formula	symmetry	system	functional	remark	ΔH_f [eV per atom]	experimental value
RbBrCl2	R-3m	-	RPA@r2SCAN	-	-1.22	RbBrCl2 (phase not stated): formation enthalpy = -116.2 kcal/mol, or -1.26 eV/atom (298 K)
ordered Hf0.5Ti0.5Cr2	F-43m	1/1 superlattice	MS-B86bl	-	0.02	-
NbWFe2Co8	P-4m2	1/1 superlattice	r2SCAN	doubtful: it includes the strain energy of another functional's geometry	0.05	-
NbMo2Co3	P-6m2	-	r2SCAN	doubtful: it includes the strain energy of another functional's geometry	0.34	-
Ti2WAl2Ga	C2/m	-	PBEsol	-	-0.25	-
CsTlPdSe2	Imm2	-	MACE-MPA-0+D3(BJ) (machine-learned potential)	-	-0.63	-
Sc3TiNi2	P4/mmm	-	AM05	doubtful: it includes the strain energy of another functional's geometry	-0.25	-
Hf3Ru2Ir	P4/mmm	-	PBEsol	-	-0.79	-
MgZrNi4	F-43m	-	PET-OMat-S (machine-learned potential)	-	-0.42	-
Y2TaNbO8	P2/c	2/2 superlattice	WC	doubtful: it includes the strain energy of another functional's geometry	-3.29	-
SnHgSe2	-	2D slab	PBEsol+D3	doubtful: it includes the strain energy of another functional's geometry	-0.05	-
PtCu3	Pm-3m	-	MACE-MPA-0 (machine-learned potential)	-	-0.14	formation enthalpy = -43.2 kJ/mol